Formula  Symmetry  Case  Functional  Remark  Result  experiment
C6H6IP  P21/m  at 1 GPa  rVV10  -  hole mass (harmonic mean over directions) 1.823 m_e  -
MnZnF4  Pnc2  -  DFT-HSE06  not the ground state  volume 12.3 Å³ per atom  -
RuO2 (ruthenium oxide)  P4_2/mnm, tetragonal  (110) biaxial strain, ε∥ = +1%, ε⊥ = 0  DFT-PBEsol  -  density of states within about 0.2 eV of the Fermi level 0.602 states/eV per atom; energy relative to the unstrained cell 4.553 meV/atom; mean in-plane stress, positive in tension 7.295 GPa  -
CuInGeS4  I-4  -  WC  -  formation energy -0.45 eV per atom  -
La3Cu3Sb4 (lanthanum copper antimonide)  I-43d, cubic  -  vdW-DF2  -  onset of strong absorption (10 per μm) 1.074 eV; reflectance at 589 nm 57.70 %; refractive index at 589 nm 4.226; extinction coefficient at 589 nm 3.557; refractive index at 193 nm 1.012; extinction coefficient at 193 nm 2.002  -
CsNiO2 (cesium nickel oxide)  Cmcm, orthorhombic  spin polarization neglected  MS1  -  energy relative to the ferromagnetic start 211.8 meV per Ni atom  -
C4 Ga1 Hg1 N4 S4  I-4, tetragonal  -  DFT-PBEsol  -  formation energy 0.16 eV per atom  -
Li2WF6  P-31m  P-31m order with 33% unlike pairs  DFT-PBEsol  -  formation energy -2.09 eV per atom  -
LaScOSe2  P4/nmm  -  DFT-PBEsol  doubtful: the gap is so narrow that the bands may be crossed or inverted  calculated smallest direct gap 0.042 eV  -
ordered ZrSe1.6Te0.4  P3m1, trigonal  under biaxial strain of -2% in the (0001) plane  rev-vdW-DF2  -  volume 25.3 Å³ per atom  -
FePt3Ni12 intermetallic  P4/mmm, tetragonal  -  EAM (force field)  -  shear modulus (Hill average) 70.39 GPa; Young's modulus (Hill average) 188.7 GPa; elastic constant C11 251.9 GPa; elastic constant C12 171.1 GPa; elastic constant C13 173.5 GPa; elastic constant C33 237.9 GPa  -
Pd2Pt2Al intermetallic  I4/mmm, tetragonal  -  DFT-HSE06  doubtful: it includes the strain energy of another functional's geometry  formation energy -0.57 eV per atom  -
Al5 Co2 Cu1 Pt1 Ru1  Cm, monoclinic  -1.5% strain applied along the [010] axis  SevenNet-l3i5 (machine-learned potential)  -  volume 14.1 Å³ per atom  -
C3H20N4O10  Fmm2, orthorhombic  P = 3 GPa  DD-RSH-CAM  -  calculated smallest direct gap 10.16 eV  -
Zr2CoZn intermetallic  P4/mmm, tetragonal  -  r²SCAN+rVV10  not the ground state; doubtful  density of states within about 0.2 eV of the Fermi level 0.716 states/eV per atom; mean Fermi velocity 3.279 10⁵ m/s  -
Cu2 Se2 Sn1 Te2 Zn1  P1, triclinic  P1 ordering, 50% unlike pairs  SG4  doubtful: it includes the strain energy of another functional's geometry  energy relative to the C2 order 47.87 meV/atom  -
NaIrS2 (sodium iridium sulfide)  P-3m1, trigonal  -  DFT (LDA)  -  hole mass (harmonic mean over directions) 0.858 m_e; shear modulus (Hill average) 43.09 GPa; Young's modulus (Hill average) 110.3 GPa; elastic constant C11 188.9 GPa; elastic constant C12 67.27 GPa  -
Ba2PtNiO6 (barium platinum nickel oxide)  Fm-3m, cubic  -  MACE-MPA-0 (machine-learned potential)  without LO-TO splitting  highest zone-center phonon 624 cm⁻¹  -
Ba2BiTaO6 (barium bismuth tantalum oxide)  R-3, rhombohedral  P = 6 GPa  HSE06@PBE  -  calculated smallest direct gap 3.542 eV  Ba2BiTaO6 (R-3): band gap = 3.2 eV (film, 40 nm, optical absorption)
CuInSn  R-3m  -  vdW-DF2  doubtful: it includes the strain energy of another functional's geometry  formation energy 0.30 eV per atom  -
NbW2Mo8  C2/m  -  DFT (LDA)  -  density of states within about 0.4 eV of the Fermi level 0.581 states/eV per atom  -
Nb2Rh intermetallic  Fmmm, orthorhombic  -  HISS  -  calculated band gap 0.00 eV  -
SrCu2O2  I41/amd  +1% biaxial strain in the (110) plane  rigid-ion Morse (force field)  doubtful: it relaxed to a cell whose proportions differ from the given one's by over 8%  energy relative to the unstrained cell 1.087 meV/atom; mean in-plane stress, positive in tension 1.255 GPa  -
CsLiHgTe2 (cesium lithium mercury telluride)  I-4m2, tetragonal  -  DFT-r2SCAN  -  electron effective mass 0.16 electron masses  -
TiFe4In intermetallic  F-43m, cubic  under biaxial strain of +1.6% in the (111) plane  DFT (LDA)  doubtful  volume 12.5 Å³ per atom  -
Ni5GaP  P4/mmm  +2% biaxial strain in the (100) plane  HSE03  -  volume 11.5 Å³ per atom  -
ZnTa4In5 intermetallic  P4/mmm, tetragonal  lattice fixed to that of ZnZr4In5  vdW-DF3-opt2  -  density of states within about 0.2 eV of the Fermi level 0.743 states/eV per atom  -
HfPd2Se6 (hafnium palladium selenide)  C2/m, monoclinic  (010) biaxial strain, ε∥ = +2%, ε⊥ = 0  HISS  -  calculated smallest direct gap 1.258 eV  -
TiCr2 intermetallic  Fd-3m, cubic  -2.4% strain applied along the [111] axis  DFT-r2SCAN  -  uniaxial stress, positive in tension -5.215 GPa  -
PdCoPt2 intermetallic  P4/mmm, tetragonal  -  PET-OMat-S (machine-learned potential)  -  bulk modulus 196 GPa  -
C1 Ge3 Sn8  P3m1, trigonal  under biaxial strain of -1.5% in the (0001) plane  MS2  -  calculated band gap 0.00 eV  -
LaLuN2 (lanthanum lutetium nitride)  P4/mmm, tetragonal  -  DFT-PBEsol  doubtful: the average over energy may be far from the value at the Fermi level itself, and can even change the other way  density of states within about 0.2 eV of the Fermi level 0.140 states/eV per atom  -